Simulation summary

Within PET-OMAD-S (machine-learned potential), the Hf-Zr compound HfZr$_{3}$ in P6$_{3}$/mmc (+1.6% biaxial strain in the (0001) plane, other dimensions held) is found to have an energy difference ΔE with respect to the unstrained lattice of 6.947 meV per atom and an avg. in-plane stress (+ = tension) of 3.062 GPa.
Within PBEsol, zirconium titanium vanadium nitride (ZrTiVN$_{3}$) in P3m1 is found to have an enthalpy of formation of -1.61 eV per atom.
SnSiO$_{4}$ in Pmn2$_{1}$ (+0.75% biaxial strain in the (100) plane) was studied in LDA, where its energy difference ΔE with respect to the unstrained lattice equals 1.413 meV per atom and its avg. in-plane stress (+ = tension) equals 3.003 GPa.
Within LDA, MnRu$_{3}$B$_{2}$C$_{2}$ in P-6m2 (remark: doubtful) is found to have a net spin moment of 0.02 Bohr magnetons per atom.
Within PET-OMAD-S (machine-learned potential), B2 AlPd in Pm-3m (-0.8% uniaxial strain along [110]) (remark: without LO-TO splitting) is found to have a top zone-centre optical mode of 242 cm^-1.
GeSnO2 in P4mm was studied in rev-vdW-DF2 (remark: doubtful), where its hole conductivity effective mass (directional harmonic mean) equals 1.181 m_e.
TbNi4P2 in P42/mnm was studied in PBE, where its cell parameter a equals 7.089 Å and its c equals 3.613 Å.
SbTiO3 in R3m was studied in AM05, where its average DOS within approximately ±0.2 eV of the Fermi level equals 0.705 states/eV per atom, its electron spin polarization in an energy window around E$_{F}$ equals 95.30 % and its largest local magnetic moment (spin contribution) equals 0.835 μ_B.
lead tin sulfide (PbSnS$_{2}$) in Pmc2$_{1}$ was studied in HSE06, where its calculated bandgap energy equals 1.32 eV. In the lab, PbSnS2 (Pnma) shows an optical gap of 1.05 eV.
Mo$_{2}$S$_{3}$Se in P3m1 was studied in PBE, where its calculated bandgap energy equals 0.70 eV. Experiment gives Mo2S3Se (alloy, P63/mmc) an optical gap of 1.79 eV (1 layer, photoluminescence).
Within PBEsol, an ultrathin sheet of cerium lanthanum telluride (CeLaTe$_{6}$) (-1% biaxial strain in its plane) (remark: doubtful) is found to have a net spin moment of 0.08 Bohr magnetons per atom.
GeC in R-3m (at 3 GPa) was studied in GFN1-xTB (tight binding) (remark: doubtful: it relaxed to a cell whose proportions differ from the given one's by over 8%), where its hole conductivity effective mass (directional harmonic mean) equals 0.841 m_e.